We ran PBEsol on ScInN2 (R-3m) (+5.4% shear strain between [0001] and [1-100]) and found that its bulk modulus is 194 GPa. We ran HSE06 on hexagonal LaCl3 (P63/m) (-4.5% biaxial strain in the (0001) plane, other dimensions held) and found that its calculated smallest direct gap is 5.722 eV. Experimentally, unstrained LaCl3 (P63/m) has an optical gap of 6.53 eV (10 K, luminescence excitation spectrum). We ran r²SCAN on wurtzite AlN (P63mc) (+3% biaxial strain in the (0001) plane) and found that its calculated smallest direct gap is 4.295 eV. Measurements on unstrained AlN (wurtzite, P63mc) find a band gap of 6.0 eV (300 K). When HfNb$_3$N$_4$ (P$\bar{6}$m2, #187) is calculated with PBEsol, the elastic constant C33 is 652.6 GPa, the elastic constant C44 is 179.1 GPa, the Poisson's ratio (Hill average) is 0.245, the longitudinal speed of sound in a polycrystal is 7.677 km/s, the transverse speed of sound in a polycrystal is 4.464 km/s and the elastic Debye temperature is 670.0 K. We ran PBEsol on TiMo$_2$ (I4/mmm, #139) and found that its resistivity at 300 K is 8.4 μΩ cm. When K$_4$H$_3$Cl (Pm$\bar{3}$m, #221) is calculated with PBEsol, the mean electron mass is 0.52 electron masses. We ran r²SCAN on VMo$_3$N$_4$ (P$\bar{6}$m2, #187) and found that its elastic constant C33 is 801.0 GPa, its elastic constant C44 is 159.4 GPa, its Poisson's ratio (Hill average) is 0.262, its longitudinal speed of sound in a polycrystal is 8.706 km/s, its transverse speed of sound in a polycrystal is 4.945 km/s and its elastic Debye temperature is 767.9 K. We ran r²SCAN on beta-NaN$_3$ and found that its mean electron mass is 1.49 electron masses. When NaZn$_2$ (Fd$\bar{3}$m, #227) is calculated with WC, the density of states within about 0.2 eV of the Fermi level is 0.310 states/eV per atom. We ran r²SCAN on hexagonal close-packed Ti (pressure: 12 GPa) (remark: doubtful) and found that its mean Fermi velocity is 3.189 10⁵ m/s. We ran PET-OMAD-S (machine-learned potential) on La2SbP (P4/mmm) and found that its highest zone-centre vibration of the computed cell is 146.1 cm⁻¹ and its energy of mixing from LaP and LaSb in the Fm-3m structure is 84.27 meV/atom. We ran MS2 on AgBaAs (P$\bar{6}$m2, #187) and found that its energy of formation is -0.79 eV per atom. When ordered Ta$_{0.5}$Nb$_{0.5}$P (P$\bar{6}$m2, #187) is calculated with PBEsol, the density is 8.976 g/cm³, the mean distance to the nearest neighbour is 2.521 Å, the lattice constant a is 3.287 Å, the lattice constant c is 6.638 Å and the mean distance from the P site to its 6 nearest neighbours is 2.521 Å. We ran r²SCAN on rutile OsO$_2$ (under biaxial strain of +3% in the (001) plane, other dimensions fixed) and found that its lowest optical phonon at the zone centre (negative if imaginary) is 153.7 cm⁻¹. We ran PBE+D3(BJ) on brucite (MgH$_2$O$_2$) (+3.6% shear deformation between [11$\bar{2}$0] and [1$\bar{1}$00]) and found that its shear modulus (Hill average) is 42.38 GPa, its Young's modulus (Hill average) is 101.7 GPa, its energy relative to the unstrained cell is 1.893 meV/atom, its shear stress is 2.116 GPa and its Poisson's ratio (Hill average) is 0.200. When unstrained MgH2O2 (P-3m1) is measured, the shear modulus is 33.4 GPa (Brillouin elastic constants). When Al$_2$GaN$_3$ (Immm, #71) (at the lattice parameters of Sc$_2$GaN$_3$) is calculated with PBEsol (remark: without LO-TO splitting), the top optical phonon is 490 cm⁻¹. When TaTiMo (P3m1, #156) is calculated with EAM (force field), the elastic constant C44 is 55.24 GPa, the Poisson's ratio (Hill average) is 0.318, the longitudinal speed of sound in a polycrystal is 5.012 km/s, the transverse speed of sound in a polycrystal is 2.588 km/s and the elastic Debye temperature is 334.8 K. We ran PET-OMAD-S (machine-learned potential) on zinc-blende ZnS (F-43m) (+2% biaxial strain in the (001) plane) and found that its energy relative to the unstrained cell is 4.148 meV/atom and its mean in-plane stress, positive in tension is 1.723 GPa. When perovskite CsCaF$_3$ is calculated with revPBE (remark: doubtful), the hole mass (harmonic mean over directions) is 4.030 m_e. We ran TPSS on Zr$_2$TiN (P6$_3$/mmc, #194) (at the lattice parameters of Zr$_2$InN) and found that its density of states within about 0.2 eV of the Fermi level is 0.927 states/eV per atom. We ran PBEsol on matlockite-type BaFI (P4/nmm, #129) (remark: without LO-TO splitting) and found that its top optical phonon is 245 cm⁻¹. When calcite-type CdCO$_3$ is calculated with PET-OMAD-S (machine-learned potential), the shear modulus (Hill average) is 35.62 GPa, the Young's modulus (Hill average) is 95.55 GPa, the elastic constant C11 is 186.0 GPa, the elastic constant C12 is 97.02 GPa, the elastic constant C13 is 75.88 GPa and the elastic constant C33 is 98.83 GPa. We ran SevenNet-0 (machine-learned potential) on β-brass (CuZn) (under biaxial strain of +2% in the (111) plane, other dimensions fixed) (remark: without LO-TO splitting) and found that its top optical phonon is 174 cm⁻¹. When α-Hf (+2% (0001) biaxial strain) is calculated with r²SCAN, the resistivity at 300 K is 30.0 μΩ cm. Measurements on unstrained Hf (hcp, P63/mmc) find a resistivity of 30 μΩ cm (293 K).